{"formula": "Si3Ge", "sg": "Cc, #9", "xc": "revPBE", "remark": "doubtful: it includes the strain energy of another functional's geometry", "ΔH_f [eV/atom]": 0.21}
{"formula": "PbGe3SSe2Te", "case": "two-dimensional (2D) nanosheet", "xc": "DFT-PBE", "ΔH_f [eV/atom]": -0.20}
{"formula": "TiZrSrBaO6", "sg": "Pm, #6", "xc": "MACE-MPA-0 (machine-learned potential)", "ΔH_f [eV/atom]": -3.30}
{"formula": "Hf3ZrO8", "sg": "Cmmm, #65", "xc": "MACE-MPA-0 (machine-learned potential)", "ΔH_f [eV/atom]": -3.65}
{"formula": "alpha-quartz silicon dioxide", "xc": "PBEsol+D3", "remark": "doubtful: it includes the strain energy of another functional's geometry", "ΔH_f [eV/atom]": -2.80, "experimental value": "formation enthalpy -910.9 kJ/mol, or -3.147 eV/atom (low quartz (α-quartz), 298 K)"}
{"formula": "MoZrN2", "sg": "P-6m2, #187", "xc": "DFT-PBE", "remark": "doubtful: it includes the strain energy of another functional's geometry", "ΔH_f [eV/atom]": -0.85}
{"formula": "Al2InScO6", "sg": "Cm, #8", "xc": "DFT-PBE", "remark": "doubtful: it includes the strain energy of another functional's geometry", "ΔH_f [eV/atom]": -2.61}
{"formula": "Cd2Mg2I5Cl3", "case": "two-dimensional (2D) nanosheet", "xc": "DFT-PBEsol", "ΔH_f [eV/atom]": -1.19}
{"formula": "zirconium mononitride", "sg": "P6_3/mmc, #194", "xc": "DFT-PBEsol", "ΔH_f [eV/atom]": -1.92, "experimental value": "ZrN (Fm-3m): formation enthalpy -87 kcal/mol (298 K)"}
{"formula": "Zn5MgO6", "sg": "R3, #146", "xc": "DFT-r2SCAN", "ΔH_f [eV/atom]": -1.87}
{"formula": "Zn4MgS5", "sg": "Imm2, #44", "xc": "DFT-PBEsol", "ΔH_f [eV/atom]": -0.94}
{"formula": "AgNbO3", "sg": "R-3c", "xc": "DFT-PBEsol", "ΔH_f [eV/atom]": -1.42}
{"formula": "CaSrBrCl3", "sg": "R3m, #160", "xc": "MACE-MPA-0 (machine-learned potential)", "ΔH_f [eV/atom]": -2.45}
{"formula": "NiVP", "sg": "F-43m, #216", "xc": "PET-OMat-S (machine-learned potential)", "ΔH_f [eV/atom]": -0.30}
{"formula": "LiCuClBr", "sg": "P3m1", "xc": "PET-MAD-S 1.6 (machine-learned potential)", "ΔH_f [eV/atom]": -1.19}
{"formula": "Sn3Si3Ge10", "sg": "Imm2, #44", "xc": "DFT-PBE", "ΔH_f [eV/atom]": 0.06}
{"formula": "SnSi3C4", "sg": "P-43m", "xc": "DFT-PBEsol", "ΔH_f [eV/atom]": 0.07}
{"formula": "C49-titanium disilicide", "xc": "DFT-PBE", "remark": "doubtful: it includes the strain energy of another functional's geometry", "ΔH_f [eV/atom]": -0.56, "experimental value": "TiSi2 (Fddd): formation enthalpy -170.9 kJ/mol (powder, high-temperature calorimetry)"}
{"formula": "Tl3NSe3", "sg": "R3m, #160", "xc": "DFT-PBE", "ΔH_f [eV/atom]": 0.10}
{"formula": "CaCu2O2", "sg": "I41/amd", "xc": "TPSS", "remark": "doubtful: it includes the strain energy of another functional's geometry", "ΔH_f [eV/atom]": -1.38}
{"formula": "Sb4Sn3Ge5", "sg": "P2, #3", "xc": "DFT-PBEsol", "ΔH_f [eV/atom]": 0.13}
{"formula": "Mn3MgCaO8", "sg": "Cm, #8", "xc": "TPSS", "remark": "doubtful: it includes the strain energy of another functional's geometry", "ΔH_f [eV/atom]": -2.17}
{"formula": "Sr2HfZrO6", "sg": "I4/m", "xc": "DFT-r2SCAN", "ΔH_f [eV/atom]": -3.62}
{"formula": "Bi4O4IBr3", "sg": "Pm, #6", "xc": "DFT-r2SCAN", "ΔH_f [eV/atom]": -1.17}
{"formula": "Zn3Hg3Se5Te", "sg": "P3m1, #156", "xc": "DFT-PBE", "ΔH_f [eV/atom]": -0.41}
{"formula": "yttrium orthoaluminate", "sg": "R32, #155", "xc": "DFT-PBEsol", "ΔH_f [eV/atom]": -3.19, "experimental value": "YAlO3 (perovskite, Pnma): formation enthalpy -1813.4 kJ/mol (298 K)"}
{"formula": "AgAu4", "sg": "R-3m, #166", "xc": "DFT-PBE", "ΔH_f [eV/atom]": -0.02}
{"formula": "HfSSe", "sg": "P3m1, #156", "case": "two-dimensional (2D) nanosheet, 1 layer", "xc": "DFT-PBEsol", "remark": "doubtful: it includes the strain energy of another functional's geometry", "ΔH_f [eV/atom]": -1.45}
{"formula": "Ga4In2AsSb5", "sg": "Pm, #6", "xc": "PW91", "remark": "doubtful: it includes the strain energy of another functional's geometry", "ΔH_f [eV/atom]": -0.14}
{"formula": "CuAuHf4", "sg": "C2/m, #12", "xc": "revPBE", "remark": "doubtful: it includes the strain energy of another functional's geometry", "ΔH_f [eV/atom]": -0.28}
{"formula": "Si4Ge3C", "sg": "P-43m", "xc": "DFT-PBEsol", "ΔH_f [eV/atom]": 0.22}
{"formula": "GaInS3", "sg": "R3c, #161", "xc": "SCAN", "remark": "doubtful: it includes the strain energy of another functional's geometry", "ΔH_f [eV/atom]": -0.68}